Formula & Space group & System & Functional & Remark & Result & experimental value \\
\hline
ordered InP0.5As0.5 (11-20) surface & #160 & 10.6 Å slab & HSE06 & - & calculated energy band gap 1.5 eV & - \\
4H-germanium (10-10) surface & - & H-terminated 3.5 Å slab & r2SCAN & - & electron affinity χ 3.1 eV & - \\
ordered W0.5Mo0.5Se2 & #187 & Cr-on-Mo substitution (Cr_Mo), biaxial ε_∥ = -1.2% on (0001), doping level 1/4 & PBE+D3(BJ) & doubtful & energy of substitution 0.7 eV & - \\
PtSeTe & P3m1 & (11-20) surface, 9.8 Å film & PBE & - & electron work function 5.0 eV & - \\
Ta-W-Mo compound Ta2W2Mo & #42 & (010) surface, 6.8 Å slab & PBEsol & doubtful & density of electronic states g(E) within roughly 0.2 eV on either side of the Fermi level 0.958 states/eV per atom & - \\
AgSbTeSe & I-4m2 & - & SevenNet-l3i5 (machine-learned potential) & - & E_f -0.1 eV/atom & - \\
boron nitride & #42 & 2D sheet, N = 4 layers & GLLB-SC & - & calculated smallest valence-to-conduction band gap at the same k-point 6.862 eV & BN (hexagonal layered, P63/mmc): smallest direct gap = 6.36 eV (film, 300 K, photocurrent excitation spectroscopy) \\
ordered Si0.5Ge0.5 & #4 & neutral Si vacancy (V_Si) (site 7 of 8), Ge-rich limit, 32-atom supercell & LDA & doubtful: it includes the strain energy of another functional's geometry & ΔE_f 3.1 eV & - \\